Simulation summary

rocksalt ScN (Fm-3m, #225) was studied in r2SCAN, where its theoretical energy gap equals 0.35 eV. In experiments on it, the band gap is 0.9 eV.

beta′-MoO₃ was studied in optB88-vdW, where its theoretical energy gap equals 1.74 eV. When MoO3 (orthorhombic alpha-MoO3, Pnma) is measured, the band gap is 3.2 eV.

monoclinic ZrO₂ was studied in HSE06@PBE, where its theoretical energy gap equals 5.57 eV. As measured, it has a band gap of 5.5 eV.

Within HSE06@PBE, GaP (R-3m) is found to have a theoretical energy gap of 1.43 eV. Experimentally, GaP (phase not stated) has a band gap of 2.34 eV (77 K, indirect).

chalcopyrite MgSiN₂ was studied in PBEsol, where its theoretical energy gap equals 3.34 eV. In experiments on MgSiN2 (Pna21), the band gap is 5.6 eV (X-ray emission and absorption).

HfN (P-6m2) was studied in r2SCAN+SOC, where its theoretical energy gap equals 0.00 eV. In the lab, HfN (Fm-3m) shows a band gap of 0 eV (a metal, no gap).

Within revPBE+D3(BJ), KBBF (KBe₂BO₃F₂) is found to have a theoretical energy gap of 6.39 eV. Experiment gives it an optical gap of 8.43 eV (UV absorption edge).

Within PBE, ordered Sn₀.₂₅Ge₀.₂₅Si₀.₅O₂ (Pm, #6) ((001) in-plane biaxial strain of +2%, no out-of-plane cell relaxation) is found to have a theoretical energy gap of 1.68 eV.

magnesium oxide (MgO) (P4₂/mnm, #136) was studied in PBE0@PBE, where its theoretical energy gap equals 5.80 eV. Experiment gives MgO (rocksalt, Fm-3m) a band gap of 7.5 eV (approximate value).

ZrSiC₂ (P6₃mc, #186) was studied in GLLB-SC, where its theoretical energy gap equals 1.84 eV.

Within HSE06@PBE, MgSn3O4 (P4mm) (at 0.5 GPa) is found to have a theoretical energy gap of 1.61 eV.

Within r2SCAN, ordered YSc₀.₅In₀.₅N₂ (Cmme, #67) is found to have a theoretical energy gap of 1.20 eV.

Within HSE06@PBE, ordered MoS₀.₅Se₁.₅ (P3m1, #156) (biaxially strained by +2% in the (0001) plane) is found to have a theoretical energy gap of 0.95 eV.

Within LDA, intermetallic Fe₄Pd (Fmmm, #69) is found to have a theoretical energy gap of 0.00 eV.

Within PBEsol, NaCO2 (P21/c) (+1% uniaxial strain along [010]) is found to have a theoretical energy gap of 3.27 eV.

strontium zinc arsenide (SrZn₂As₂) (P-3m1, #164) was studied in PBE+D3(BJ), where its theoretical energy gap equals 0.33 eV.

Within LDA, intermetallic Mn₂Fe₃Ni₇ (Fmmm, #69) (biaxially strained by +0.5% in the (001) plane) is found to have a theoretical energy gap of 0.00 eV.

Within HSEsol, ordered ZnS₀.₅Se₀.₅ (R3m, #160) is found to have a theoretical energy gap of 2.35 eV.

lanthanum lutetium oxide (LaLuO₃) (P3m1, #156) (biaxially strained by +1% in the (0001) plane) was studied in HSE06@PBE, where its theoretical energy gap equals 5.95 eV. Experiment gives unstrained LaLuO3 (perovskite, Pnma) an optical gap of 5.6 eV.

intermetallic Na₂InSn (P6₃/mmc, #194) was studied in r2SCAN, where its theoretical energy gap equals 0.00 eV.

ErReAg4 (F-43m) was studied in PBEsol, where its theoretical energy gap equals 0.00 eV.

Within GW (G₀W₀@PBEsol), cubic LaAlO3 (Pm-3m) (+1.12% shear strain between [001] and [110]) is found to have a theoretical energy gap of 4.79 eV. Experimentally, unstrained LaAlO3 (perovskite) has a band gap of 5.6 eV (d-state bandgap).

barium lead oxide (Ba₂PbO₄) (Pbam, #55) was studied in PBEsol, where its theoretical energy gap equals 1.20 eV. Measurements on Ba2PbO4 (tetragonal, I4/mmm) find a band gap of 1.7 eV (powder).

Within PBE, PbMgSSe (R3m, #160) (P = 4 GPa) is found to have a theoretical energy gap of 1.68 eV.

sodium lithium copper oxide (NaLi₂CuO₂) (I4mm, #107) (biaxially strained by +1.5% in the (001) plane) was studied in PBEsol, where its theoretical energy gap equals 2.29 eV.

copper thallium telluride (Cu₂TlTe₂) (I4/mmm, #139) ((001) in-plane biaxial strain of +1%, no out-of-plane cell relaxation) was studied in PBE, where its theoretical energy gap equals 0.00 eV.

wurtzite CdS (P6₃mc, #186) was studied in GW (G₀W₀@LDA), where its theoretical energy gap equals 1.99 eV. Measurements on it find a band gap of 2.42 eV.

calcium gold arsenide (Ca₂AuAs) (Fm-3m, #225) (biaxially strained by -1.5% in the (110) plane) was studied in PBE+D3(BJ)+SOC (remark: doubtful: the gap is so narrow that the bands may be crossed or inverted), where its theoretical energy gap equals 0.04 eV.

Within PBE, SnSi7C4Ge4 (P3m1) (at 20 GPa) is found to have a theoretical energy gap of 0.00 eV.

strontium hafnium titanium oxide (Sr₃HfTi₂O₉) (P4/mmm, #123) (P = 8 GPa) was studied in PBEsol, where its theoretical energy gap equals 1.79 eV.

gallium sulfide (GaS) (R3m, #160) (uniaxial strain ∥ [0001]: +1.2%) was studied in PBE0@PBE, where its theoretical energy gap equals 2.99 eV. In experiments on GaS (3-layer polytype, R3m), the band gap is 2.53 eV (nanostructure, optical).

In2Ge2O7 (Fd-3m) was studied in r2SCAN, where its theoretical energy gap equals 2.02 eV. In experiments on In2Ge2O7 (C2/m), the band gap is 4.43 eV.